Task: estimate the HSE06@PBE result for CsRbPdIBr₅ [No. 44].
Answer: calculated band gap 1.1 eV

Q: What does HSE06@PBE give for MgZnSe2 [R3m]?
A: The calculated band gap is 2.5 eV.

Task: estimate the vdW-DF-cx result for TaMoSe₄ [No. 187].
Answer: calculated band gap 0.0 eV

Task: estimate the GW (G₀W₀@PBE) result for zinc-blende GeC [F-43m] (+3.6% uniaxial strain along [111], other dimensions held).
Answer: calculated band gap 2.2 eV

Q: What does DFT-PBE give for B₂S₂Te [No. 109] ([110] axis strained by -3.6%, remaining dimensions unchanged)?
A: The calculated band gap is 1.6 eV.

Q: What does WC give for Fe₃O₄ [No. 216]?
A: The calculated band gap is 0.0 eV.

Q: What does PBE0@PBE give for a sheet of PbI₂?
A: The calculated band gap is 3.9 eV.

Q: What does vdW-DF2 give for Mg2Si [Fm-3m]?
A: The calculated band gap is 0.2 eV.
In experiments on it, the band gap is 0.77 eV (extrapolated to 0 K).